Calculated properties

Calculations on orthorhombic PtSi (space group Pnma) (+1% biaxial strain in the (100) plane) with PBEsol yield a volume of 15.0 Å³/atom. Experimentally, unstrained PtSi (Pnma) has a volume of 14.79 Å³/atom (diffraction).
With PBEsol, we obtain for rhombohedral B2CdHfO6 (space group R-3) (at 3 gigapascals) a volume of 10.6 Å³/atom.
Calculations on orthorhombic gallium aluminum arsenide Ga4AlAs5 (space group Imm2) (under uniaxial strain of +0.75% in the [010] direction) with SevenNet-0 (machine-learned potential) yield a volume of 23.8 Å³/atom.
Calculations on CsCl-type CoSi (space group Pm-3m) with PBE yield a volume of 10.8 Å³/atom.
With EAM (force field), we obtain for Pd3Cu (space group Pmmm) a volume of 14.1 Å³/atom.
Calculations on monoclinic tin germanide Sn5Ge11 (space group Pm) (+1.6% isotropic strain within the (001) plane) with GFN1-xTB (tight binding) yield a volume of 27.4 Å³/atom.
With MACE-MPA-0 (machine-learned potential), we obtain for HfSn2O6 (space group P-3m1) a volume of 11.0 Å³/atom.
Calculations on trigonal AlB2P2Sb (space group P3m1) (at 5 gigapascals) with PBE yield a volume of 16.3 Å³/atom.
Calculations on rhombohedral C2CoMnO6 (space group R-3) with PET-OMat-S (machine-learned potential) yield a volume of 10.2 Å³/atom.
With PBE+U, we obtain for orthorhombic barium chromium fluoride Ba3CrF10 (space group Cmcm) a volume of 15.8 Å³/atom.
With GFN1-xTB (tight binding), we obtain for 8H-CSi (space group P63mc) (initial symmetry P63mc, configuration 1) a volume of 11.3 Å³/atom. Experimentally, it has a volume of 10.34 Å³/atom (8-layer polytype, diffraction).
Calculations on orthorhombic Ni3Ag3Sn2 intermetallic (space group Pmm2) (under uniaxial strain of +0.8% in the [001] direction) with PBE yield a volume of 16.2 Å³/atom.